Calculated properties

r2SCAN run on Ni2VSn (Cmcm) finished: volume per atom = 15.6 A^3/atom [expt.: Ni2VSn (Fm-3m): volume = 13.74 Å³/atom (diffraction)]
r2SCAN run on CaY2MgAl2Hf2O12 (#122) finished: volume per atom = 12.2 A^3/atom
r2SCAN+rVV10 run on CdGeN2 (Pna21) finished: volume per atom = 13.1 A^3/atom
r2SCAN run on CaUB4C4 (P4/mnc) finished: volume per atom = 10.6 A^3/atom
r2SCAN run on Bi2Co2O7 (#227) finished: volume per atom = 11.2 A^3/atom
r2SCAN run on Ti3Mo4PtB8 (#47) finished: volume per atom = 10.2 A^3/atom
r2SCAN run on Zn2InGaO5 (P63/mmc) finished: volume per atom = 11.7 A^3/atom
r2SCAN+rVV10 run on CsMn2Se3 (#63) finished: volume per atom = 28.5 A^3/atom
HSE06 run on Ni2Cu2Zn3Sn (#194) finished: volume per atom = 13.7 A^3/atom
r2SCAN+rVV10 run on dibarium nitride (#166) finished: volume per atom = 34.7 A^3/atom [expt.: volume = 35.03 Å³/atom (293 K, diffraction)]
r2SCAN run on Li6MgSiAs4 (#121) finished: volume per atom = 18.0 A^3/atom
r2SCAN+rVV10 run on Na12(CN2)5 (#12) finished: volume per atom = 14.1 A^3/atom
r2SCAN+rVV10 run on NiIn4 (Cmce) finished: volume per atom = 22.2 A^3/atom
HSE06 run on Na6(BO4)(BO3) (#4) finished: volume per atom = 12.0 A^3/atom
r2SCAN run on gallium vanadate (#12) finished: volume per atom = 11.4 A^3/atom
r2SCAN+U run on Bi2Mg8O11 (#4) finished: volume per atom = 11.2 A^3/atom